DFT results

Crystal, Space group, System, Theory, Result, measured
AlBHO₉P₂Rb, "P2₁/c, No. 14", -, DFT (r2SCAN), mean Bader charge on rubidium atoms 0.91 e; mean Bader charge on aluminum atoms 2.62 e; mean Bader charge on hydrogen atoms 0.60 e; mean Bader charge on boron atoms 2.45 e; mean Bader charge on phosphorus atoms 3.91 e; mean Bader charge on oxygen atoms -1.60 e, -
Bi₂CsK₃Zn, "P6₃/mmc, No. 194", -, hybrid DFT (HSE06), calculated energy gap 1.07 eV, -
AlGaPt₂Zn₄, "P-6m2, No. 187", -, DFT (r2SCAN), unscreened free-carrier plasma energy ħω_p 6.29 eV; lowest of the three principal unscreened plasma energies 4.26 eV; lowest-energy plasmon 15.28 eV; opaque-surface solar absorptance α_sol 41 %; luminous transmittance of a 10 nm thick film 29 %; width of the hyperbolic region 0.18 eV, -
Sb₄TaV₄, "I4/m, No. 87", -, DFT (r2SCAN), E_f -0.23 eV/atom, -
Mg2Zr2Ti, I4/mmm, -, DFT (r2SCAN), Zr–Ti nearest-neighbor distance 3.01 angstrom; NN Mg–Mg separation 3.05 angstrom, -
ScNi2Zn10, Cmcm, -, DFT (r2SCAN), resistivity–mean free path product along the worst axis 16.4 ×10⁻¹⁶ Ω m², -
C₂₈H₂₄N₂O₄S₄, "P-1, No. 2", -, r²SCAN+rVV10, volume 9.9 Å³/atom, "volume 10.78 Å³/atom (296 K, diffraction)"
IrNiVW, "Pmmm, No. 47", 193Ir Mössbauer effect, DFT (r2SCAN), Ir Mössbauer shift δ (w.r.t. Ir metal) 1.55 mm/s, -
Br₉Cs₃RbV₂, "C2/m, No. 12", -, r²SCAN+U+rVV10, formation energy relative to the convex hull 73 meV/atom; density ρ 4.14 g/cm^3, -
H₂PSeU₂, "P-3m1, No. 164", -, DFT (r2SCAN), modulus of the U atomic spin moment with SO coupling 1.78 μ_B, -
antiperovskite InNNi₃, -, -, DFT (r2SCAN), Fermi-level DOS projected onto Ni 3d orbitals (per eV per Ni atom) 0.35; Fermi-level DOS projected onto In 5s orbitals (per eV per In atom) 0.048; Fermi-level DOS projected onto In 5p orbitals (per eV per In atom) 0.093; Fermi-level DOS projected onto N 2p orbitals (per eV per N atom) 0.23, -
Al₂BaIr, "Cmcm, No. 63", -, DFT (r2SCAN), elastic stiffness C44 24.9 GPa; elastic stiffness C55 62.4 GPa; elastic stiffness C66 16.4 GPa, -